Calculated properties

Compound	Symmetry	Case	Theory	Remark	Result	experimental value
ScGaAl2O6 (scandium gallium aluminum oxide)	R3, rhombohedral	biaxial ε∥ = +3.6%, (10-10) plane	LDA	-	lattice parameter c 13.87 angstrom; calculated density 4.495 g cm⁻³; mean nearest-neighbour distance 1.899 angstrom; d_min(Sc–first shell) 2.011 angstrom; d_max from Sc to its first coordination shell 2.249 angstrom; lattice strain Δd/d0 of the (10-10) planes -2.539 %	-
Sr2RuSnO6	I4/m	+1.2% uniaxial strain along [100]	GGA-PBE	not the ground state	lattice parameter c 8.174 angstrom; calculated density 6.148 g cm⁻³; mean nearest-neighbour distance 2.134 angstrom; d_min(O–first shell) 1.979 angstrom; d_max from O to its first coordination shell 2.108 angstrom; average lateral strain -0.357 %	-
SeS	P2, monoclinic	3 GPa	PBE+D3(BJ)	doubtful	lattice parameter c 6.753 angstrom; d_min(S–first shell) 2.101 angstrom	-
infinite-layer CaCoO2	P4/mmm, tetragonal	uniaxial strain ε = -1% along [100]	GGA-PBE	-	lattice parameter c 3.251 angstrom; calculated density 4.653 g cm⁻³; mean nearest-neighbour distance 2.040 angstrom; d_min(O–first shell) 1.882 angstrom; d_max from O to its first coordination shell 1.910 angstrom; average lateral strain 0.338 %	-
B6P	R-3m, rhombohedral	biaxial ε∥ = +1%, (10-10) plane	GGA-PBEsol	-	lattice parameter c 11.91 angstrom; calculated density 2.580 g cm⁻³; mean nearest-neighbour distance 1.770 angstrom; d_min(P–first shell) 1.909 angstrom; d_max from P to its first coordination shell 1.921 angstrom; lattice strain Δd/d0 of the (10-10) planes -0.353 %	unstrained B6P (boron carbide type, R-3m): density 2.597 g/cm³ (300 K, X-ray); unstrained B6P (rhombohedral, R-3m): a = 5.984, c = 11.85 Å
NiO (nickel oxide)	P42/mmc, tetragonal	uniaxial strain ε = -1% along [100]	GGA-PBEsol	-	lattice parameter c 4.975 angstrom; calculated density 6.496 g cm⁻³; mean nearest-neighbour distance 1.860 angstrom; d_min(Ni–first shell) 1.859 angstrom; d_max from Ni to its first coordination shell 1.865 angstrom; average lateral strain 0.238 %	unstrained NiO (bunsenite, Fm-3m): density 6.898 g/cm³ (mineral, specific gravity)
MgGd2Ge2	P4/mbm	-0.5% biaxial strain in the (100) plane	GGA-PBEsol	-	lattice parameter c 4.202 angstrom; calculated density 7.280 g cm⁻³; mean nearest-neighbour distance 2.753 angstrom; d_min(Gd–first shell) 2.938 angstrom; d_max from Gd to its first coordination shell 3.789 angstrom; lattice strain Δd/d0 of the (100) planes 0.378 %	unstrained MgGd2Ge2 (P4/mbm): a = 7.291, c = 4.283 Å (diffraction)
Hf4S7Se	R3m	-	GGA-PBE	doubtful	lattice parameter c 17.99 angstrom	-
intermetallic TbCoGa5	P4/mmm, tetragonal	biaxial ε∥ = +3.6%, (100) plane	GGA-PBE	-	lattice parameter c 7.045 angstrom; calculated density 7.306 g cm⁻³; mean nearest-neighbour distance 2.653 angstrom; d_min(Co–first shell) 2.468 angstrom; d_max from Co to its first coordination shell 2.560 angstrom; lattice strain Δd/d0 of the (100) planes -1.678 %	unstrained TbCoGa5 (HoCoGa5 type, P4/mmm): a = 4.217, c = 6.809 Å
BaSrTi2O6	P4/mmm	+1.2% biaxial strain in the (100) plane	GGA-PBEsol	-	lattice parameter c 7.960 angstrom; calculated density 5.590 g cm⁻³; mean nearest-neighbour distance 2.131 angstrom; d_min(Ti–first shell) 1.953 angstrom; d_max from Ti to its first coordination shell 2.027 angstrom; lattice strain Δd/d0 of the (100) planes -0.753 %	-
Pt2Si (platinum silicide)	I4/mmm, tetragonal	uniaxial strain ε = +3.6% along [100]	GGA-PBEsol	-	lattice parameter c 5.904 angstrom; calculated density 15.01 g cm⁻³; mean nearest-neighbour distance 2.437 angstrom; d_min(Pt–first shell) 2.437 angstrom; d_max from Pt to its first coordination shell 2.991 angstrom; average lateral strain -1.349 %	unstrained Pt2Si (I4/mmm): density 16.268 g/cm³ (X-ray); unstrained Pt2Si (ZrH2 type, I4/mmm): a = 3.93, c = 5.92 Å
MoRe2O9 (molybdenum rhenium oxide)	P4/mmm, tetragonal	biaxial ε∥ = +2%, (100) plane	GGA-PBEsol	-	lattice parameter c 11.56 angstrom; calculated density 6.082 g cm⁻³; mean nearest-neighbour distance 1.896 angstrom; d_min(Mo–first shell) 1.880 angstrom; d_max from Mo to its first coordination shell 1.967 angstrom; lattice strain Δd/d0 of the (100) planes -0.324 %	-
delta1-MoN	-	biaxial ε∥ = -3%, (10-10) plane	GGA-PBEsol	-	lattice parameter c 2.741 angstrom; calculated density 9.592 g cm⁻³; mean nearest-neighbour distance 2.123 angstrom; d_min(N–first shell) 2.123 angstrom; d_max from N to its first coordination shell 2.157 angstrom; lattice strain Δd/d0 of the (10-10) planes 2.199 %	unstrained MoN (Bh, P-6m2): a = 2.87, c = 2.81 Å; unstrained MoN (hexagonal): density 9.18 g/cm³ (theoretical (full) density)
Fe4CoNi3	P4mm	+1.2% biaxial strain in the (100) plane	GGA-PBEsol	-	lattice parameter c 14.68 angstrom; calculated density 8.694 g cm⁻³; mean nearest-neighbour distance 2.420 angstrom; d_min(Fe–first shell) 2.420 angstrom; d_max from Fe to its first coordination shell 2.601 angstrom; lattice strain Δd/d0 of the (100) planes -0.711 %	-
Mg2TiSiO6	R3	-0.8% biaxial strain in the (10-10) plane	r²SCAN	-	lattice parameter c 13.44 angstrom; calculated density 3.918 g cm⁻³; mean nearest-neighbour distance 1.847 angstrom; d_min(Mg–first shell) 2.001 angstrom; d_max from Mg to its first coordination shell 2.161 angstrom; lattice strain Δd/d0 of the (10-10) planes 0.524 %	-
Co3NiSi4 (cobalt nickel silicide)	R3, rhombohedral	uniaxial strain ε = -1.5% along [1-100]	GGA-PBEsol	-	lattice parameter c 7.681 angstrom; calculated density 6.815 g cm⁻³; mean nearest-neighbour distance 2.297 angstrom; d_min(Si–first shell) 2.274 angstrom; d_max from Si to its first coordination shell 2.759 angstrom; average lateral strain 0.432 %	-
Zn2SnGeO6	R3, rhombohedral	biaxial ε∥ = -1.5%, (10-10) plane	GGA-PBE	-	lattice parameter c 13.54 angstrom; calculated density 6.559 g cm⁻³; mean nearest-neighbour distance 1.951 angstrom; d_min(O–first shell) 1.893 angstrom; d_max from O to its first coordination shell 2.331 angstrom; lattice strain Δd/d0 of the (10-10) planes 1.235 %	-
Lu2AsPO8	I-4m2, tetragonal	biaxial ε∥ = -0.8%, (100) plane	GGA-PBEsol	-	lattice parameter c 6.005 angstrom; calculated density 6.921 g cm⁻³; mean nearest-neighbour distance 1.720 angstrom; d_min(Lu–first shell) 2.161 angstrom; d_max from Lu to its first coordination shell 2.365 angstrom; lattice strain Δd/d0 of the (100) planes 0.430 %	-
tetragonal perovskite SrRuO3	I4/mcm, tetragonal	uniaxial strain ε = +1.2% along [100]	GGA-PBEsol	-	lattice parameter c 7.886 angstrom; calculated density 6.569 g cm⁻³; mean nearest-neighbour distance 2.087 angstrom; d_min(Ru–first shell) 1.972 angstrom; d_max from Ru to its first coordination shell 1.980 angstrom; average lateral strain -0.384 %	unstrained SrRuO3 (orthorhombic perovskite, Pnma): density 6518 kg/m³, or 6.518 g/cm³
Sr2ZrSnO6 (strontium zirconium tin oxide)	I4/m, tetragonal	biaxial ε∥ = -1.6%, (100) plane	GGA-PBEsol	-	lattice parameter c 8.126 angstrom; calculated density 6.030 g cm⁻³; mean nearest-neighbour distance 2.148 angstrom; d_min(Sn–first shell) 2.022 angstrom; d_max from Sn to its first coordination shell 2.063 angstrom; lattice strain Δd/d0 of the (100) planes 1.296 %	-
Hf2CN	R-3m, rhombohedral	-	GGA-PBEsol	doubtful	lattice parameter c 15.79 angstrom	-
GeSnSe2	P4mm, tetragonal	-	rev-vdW-DF2	doubtful	lattice parameter c 4.122 angstrom	-
Sr3Ti2SnO9 (strontium titanium tin oxide)	P4/mmm, tetragonal	uniaxial strain ε = -2.4% along [100]	GGA-PBE	-	lattice parameter c 12.04 angstrom; calculated density 5.439 g cm⁻³; mean nearest-neighbour distance 2.128 angstrom; d_min(O–first shell) 1.952 angstrom; d_max from O to its first coordination shell 2.104 angstrom; average lateral strain 0.582 %	-
intermetallic Ti5Co11	P4mm, tetragonal	biaxial ε∥ = +1.6%, (100) plane	GGA-PBEsol	-	lattice parameter c 14.23 angstrom; calculated density 7.914 g cm⁻³; mean nearest-neighbour distance 2.445 angstrom; d_min(Ti–first shell) 2.373 angstrom; d_max from Ti to its first coordination shell 2.863 angstrom; lattice strain Δd/d0 of the (100) planes -1.963 %	-
ReMoO6 (rhenium molybdenum oxide)	P4/mmm, tetragonal	uniaxial strain ε = +1% along [100]	GGA-PBEsol	-	lattice parameter c 7.537 angstrom; calculated density 5.826 g cm⁻³; mean nearest-neighbour distance 1.873 angstrom; d_min(Mo–first shell) 1.881 angstrom; d_max from Mo to its first coordination shell 1.921 angstrom; average lateral strain -0.072 %	-
MoSiC2	P63mc	+1% biaxial strain in the (10-10) plane	GGA-PBEsol	-	lattice parameter c 11.23 angstrom; calculated density 5.278 g cm⁻³; mean nearest-neighbour distance 1.931 angstrom; d_min(Si–first shell) 1.872 angstrom; d_max from Si to its first coordination shell 1.962 angstrom; lattice strain Δd/d0 of the (10-10) planes -0.692 %	-
MgTiCo6C2 (magnesium titanium cobalt carbide)	P4/mmm, tetragonal	uniaxial strain ε = +2% along [100]	GGA-PBEsol	-	lattice parameter c 7.420 angstrom; calculated density 7.199 g cm⁻³; mean nearest-neighbour distance 2.005 angstrom; d_min(Ti–first shell) 2.539 angstrom; d_max from Ti to its first coordination shell 2.644 angstrom; average lateral strain -0.445 %	-
ScPb2NbO6 (scandium lead niobium oxide)	Pmm2, orthorhombic	-	r²SCAN	doubtful	lattice parameter c 4.284 angstrom; d_min(Nb–first shell) 1.814 angstrom	-
intermetallic FeCoNi	I4mm, tetragonal	biaxial ε∥ = -1%, (100) plane	GGA-PBE	-	lattice parameter c 10.72 angstrom; calculated density 8.673 g cm⁻³; mean nearest-neighbour distance 2.465 angstrom; d_min(Fe–first shell) 2.465 angstrom; d_max from Fe to its first coordination shell 2.528 angstrom; lattice strain Δd/d0 of the (100) planes 0.937 %	-
ZrGeSi4N8	R3m, rhombohedral	biaxial ε∥ = +1%, (11-20) plane	GGA-PBE	-	lattice parameter c 14.47 angstrom; calculated density 4.666 g cm⁻³; mean nearest-neighbour distance 1.873 angstrom; d_min(Si–first shell) 1.759 angstrom; d_max from Si to its first coordination shell 2.021 angstrom; lattice strain Δd/d0 of the (11-20) planes -0.468 %	-
LaLuB6C6	R3m	-	GGA-PBEsol	doubtful	lattice parameter c 12.52 angstrom	-
Zr4ZnGeC2	P-6m2	+2.4% uniaxial strain along [11-20]	GGA-PBE	-	lattice parameter c 14.02 angstrom; calculated density 6.391 g cm⁻³; mean nearest-neighbour distance 2.456 angstrom; d_min(C–first shell) 2.286 angstrom; d_max from C to its first coordination shell 2.329 angstrom; average lateral strain -0.655 %	-